[hybrid DFT (HSE06)] AsB₄P₂Sb (P3m1): computed direct gap Eg,dir = 1.823 eV
[hybrid DFT (HSE06)] ordered Mg₀.₂₅Hg₀.₇₅Se₀.₅Te₀.₅ (Cmm2): computed direct gap Eg,dir = 0.643 eV, harmonic mean of the directional hole effective masses = 0.154 mₑ
[GLLB-SC] orthorhombic ZnGeN2 (Pna21), +1% uniaxial strain along [100]: computed direct gap Eg,dir = 3.091 eV [observed: unstrained ZnGeN2 (beta-NaFeO2-type orthorhombic, Pna21): band gap = 3.4 eV (powder, UV-vis diffuse reflectance)]
[GW (G₀W₀@r2SCAN)] ZnO (F-43m), +2.4% uniaxial strain along [001]: computed direct gap Eg,dir = 2.267 eV [observed: unstrained ZnO (zinc blende, F-43m): band gap = 3.27 eV]